| Formula | Symmetry | Case | Functional | Remark | Result | experiment |
|---|---|---|---|---|---|---|
| In2Nb3Zn | P4/mmm | at 3 GPa | TM | doubtful | density of states within about 0.2 eV of the Fermi energy 0.426 states/eV per atom | - |
| Mn2Mo3Ni3Pt2 | P4/mmm | - | PET-OMat-S (machine-learned potential) | - | formation energy from the elements -0.11 eV/atom | - |
| Ca4O2SeTe | Amm2 | - | MACE-MPA-0 (machine-learned potential) | - | lowest zone-centre optic mode frequency (negative when imaginary) 27.01 cm⁻¹ | - |
| CuInSn | R3m | - | SevenNet-0 (machine-learned potential) | - | elastic constant C11 43.05 GPa; elastic constant C12 45.31 GPa; elastic constant C13 43.22 GPa; elastic constant C33 71.37 GPa; elastic constant C44 0.15 GPa | - |
| As3GaIn3P | P3m1 | under biaxial strain of +0.75% in the (0001) plane | r²SCAN | - | strain energy 1.202 meV/atom; mean in-plane stress σ∥ (positive = tensile) 1.002 GPa | - |
| Ni3PdPt4Sn4 | Cm | - | r²SCAN | - | formation energy from the elements -0.26 eV/atom | - |
| Cu2HfTe3 | C2/m | uniaxially strained by -2.4% along [100] | PBEsol | - | strain energy 3.716 meV/atom; σ_uniaxial (tensile > 0) -2.062 GPa | - |
| Ni3Ti | Pmmn | - | BEEF-vdW | - | formation energy from the elements -0.42 eV/atom | Ni3Ti (P63/mmc): formation enthalpy -168.8 kJ/mol (298 K, direct synthesis calorimetry) |
| CdHg2S5Zn2 | R3m | - | r²SCAN | - | G_VRH 20.15 GPa; isotropic Young's modulus in the Voigt–Reuss–Hill (VRH) scheme 54.73 GPa; elastic constant C11 87.33 GPa; elastic constant C12 48.86 GPa; elastic constant C13 47.21 GPa | - |
| C3H12GaN | R3m | at 2 GPa | HSE06+D3 | - | lowest zone-centre optic mode frequency (negative when imaginary) -138.2 cm⁻¹ | - |
| Co3V | P6_3/mmc | - | mBEEF | - | density of states within about 0.4 eV of the Fermi energy 0.720 states/eV per atom | - |
| Ti6Al2O | P-3m1 | - | HSE12s | - | computed band gap 0.00 eV | - |